Computed values

compound	symmetry	measured	functional	remark	calculated VBM–CBM gap [eV]
SnPo	R3m	-	hybrid DFT (HSE06)	-	0.19
NbSeS	P63mc	-	hybrid DFT (HSE06)	-	0.60
monoclinic KClO$_3$	-	band gap = 8.0 eV (reflection and photoemission yield spectra)	hybrid DFT (HSE06)	-	7.18
Fe$_4$Ta$_2$O$_9$ (iron tantalum oxide)	Cc, monoclinic	-	hybrid DFT (HSE06)	-	3.05
rhombohedral PrTl2KI6	R3	-	hybrid DFT (HSE06)	4f levels left out	3.66
LaScGe2O7	C2	-	GW (G0W0 from r2SCAN)	-	6.52
BiMgTeO6	P-31c	-	hybrid DFT (HSE06)	-	0.00
Cd$_3$MnS$_4$ (cadmium manganese sulfide)	P$\bar{4}$3m, cubic	-	hybrid DFT (HSE06)	-	2.34
BiP2O6	Cmcm	-	hybrid DFT (HSE06)	-	0.00
SiO$_2$	P6$_3$22, hexagonal	SiO2 (amorphous, fused silica): band gap = 9.0 eV (298 K)	GW (G0W0 from r2SCAN)	-	9.44
scheelite-type RbTcO$_4$	-	-	DFT (r2SCAN)	-	3.88
RbCuMgS$_2$ (rubidium copper magnesium sulfide)	Cmme, orthorhombic	-	hybrid DFT (HSE06)	-	3.42
CoNb$_4$C$_2$S$_4$	P2/m, monoclinic	-	hybrid DFT (HSE06)	-	0.00
AgAlSi$_3$O$_8$	P$\bar{1}$, triclinic	-	hybrid DFT (HSE06)	-	4.85
Ba$_5$SnS$_6$ (barium tin sulfide)	C2/m, monoclinic	-	hybrid DFT (HSE06)	-	2.56
Ti$_5$Sn$_2$C$_3$ (titanium tin carbide)	R$\bar{3}$m, rhombohedral	-	hybrid DFT (HSE06)	-	0.00
RbCdVF$_6$ (rubidium cadmium vanadium fluoride)	Imma, orthorhombic	-	r2SCAN+U	-	1.89
HoErAc$_2$O$_6$ (holmium erbium actinium oxide)	P2$_1$/c, monoclinic	-	hybrid DFT (HSE06)	4f levels left out	5.84
Fe$_2$Co$_4$GaSi (iron cobalt gallium silicide)	R$\bar{3}$m, rhombohedral	-	DFT (r2SCAN)	-	0.00
Co$_2$Ni$_3$As$_2$ (cobalt nickel arsenide)	Ibam, orthorhombic	-	hybrid DFT (HSE06)	-	0.00
SrHgO$_2$ (strontium mercury oxide)	R$\bar{3}$m, rhombohedral	-	GW (G0W0 from r2SCAN)	-	4.62
Sr$_3$Sc$_2$Ge$_3$O$_{12}$	Ia$\bar{3}$d, cubic	-	hybrid DFT (HSE06)	-	5.24
Na$_2$FeCl$_2$F$_4$	C2/m, monoclinic	-	hybrid DFT (HSE06)	-	2.41
Na$_4$Bi$_3$MnS$_8$ (sodium bismuth manganese sulfide)	R$\bar{3}$m, rhombohedral	-	DFT (r2SCAN)	-	0.00